Computed values

| Crystal | Symmetry | Case | Method | Volume [Å³ per atom] | observed |
|---|---|---|---|---|---|
| monoclinic Ca3NbVO8 | Cm | - | GGA-PBEsol | 13.7 | - |
| tetragonal ScNiRhSi2 | I-4m2 | - | rSCAN | 14.5 | - |
| trigonal NaLiNb2S4 | P-3m1 | - | PET-OMAD-S (machine-learned potential) | 16.4 | - |
| orthorhombic Ag3Cu2 | Fmmm | - | PET-MAD-S 1.6 (machine-learned potential) | 15.0 | - |
| rhombohedral Mg2YSbO6 | R-3 | - | GGA-PBEsol | 12.5 | - |
| trigonal Cd3ZnS2Te2 | P3m1 | pressurized to 4.5 GPa | Stillinger-Weber (force field) | 25.9 | - |
| rhombohedral GaB3As4 | R3m | pressurized to 10 GPa | HSE12 | 14.5 | - |
| cubic palladium | Fm-3m | (110) plane strained biaxially by +0.8% | AM05 | 14.6 | unstrained Pd (Fm-3m): volume 14.71 Å³/atom (diffraction) |